DFT results

crystal  symmetry  system  method  remark  result  measured
K2Sn2PSb  P3m1  at the lattice parameters of Rb2Sn2PSb  HSE12  -  theoretical band gap 0.7 eV  -
Zn2Cd2SSe2Te  P1  -  Stillinger-Weber (force field)  -  volume 26 Å³ per atom  -
Mg3SnSe4  P4/mmm  -  HSE06 hybrid DFT  without LO-TO splitting  highest zone-center phonon frequency 260 cm⁻¹  -
Rb2KTcO4  I-4  -  r2SCAN+D3(BJ)  without LO-TO splitting  highest zone-center phonon frequency 807 cm⁻¹  -
Ir2RhPt  I-4m2  -  r2SCAN meta-GGA  -  resistivity at 300 K 8 μΩ cm  -
Mg3Sc2Ru  P4/mmm  -  AM05  without LO-TO splitting  highest zone-center phonon frequency 295 cm⁻¹  -
B2 CoGa  -  biaxial ε_∥ = +1%, (111) plane  MACE-MPA-0 (machine-learned potential)  without LO-TO splitting  highest zone-center phonon frequency 213 cm⁻¹  -
NaIrSe2  R-3m  -  HSE06 hybrid DFT  -  theoretical band gap 1.7 eV  -
strontium metavanadate  C2/m  -  vdW-DF3-opt2  doubtful: it relaxed to a cell whose proportions differ from the given one's by over 8%  volume 15 Å³ per atom  SrV2O6 (Pnma): volume 12.49 Å³/atom (diffraction)
LaCo2SnSi  I4mm  -  r2SCAN meta-GGA  -  density of states within about 0.2 eV of the Fermi level 0.615 states/eV per atom  -
Ag2ZnSiTe4  I-42m  -  DFT (PBEsol)  -  elastic constant C44 23.11 GPa; Poisson's ratio (Hill average) 0.351; longitudinal speed of sound in a polycrystal 3.516 km/s; transverse speed of sound in a polycrystal 1.683 km/s; elastic Debye temperature 183.3 K  -
L21 GdPd2In  -  biaxial ε_∥ = -1%, (001) plane  optB88-vdW+U  -  volume 20 Å³ per atom  unstrained GdPd2In (Fm-3m): volume 19.27 Å³/atom (diffraction)
SnCSi  P-3m1  -  MACE-MPA-0 (machine-learned potential)  -  bulk modulus 105 GPa  -
In4NPAs2  P3m1  biaxial ε_∥ = -1.5%, (10-10) plane  SevenNet-0 (machine-learned potential)  -  energy relative to the unstrained cell 2.483 meV/atom; mean in-plane stress, positive in tension -1.066 GPa  -
TiMoRuPt  Ama2  -  DFT (PBEsol)  without LO-TO splitting  highest zone-center phonon frequency 370 cm⁻¹  -
RhCu3Al4  P4/mmm  -  MACE-MPA-0 (machine-learned potential)  -  bulk modulus 136 GPa  -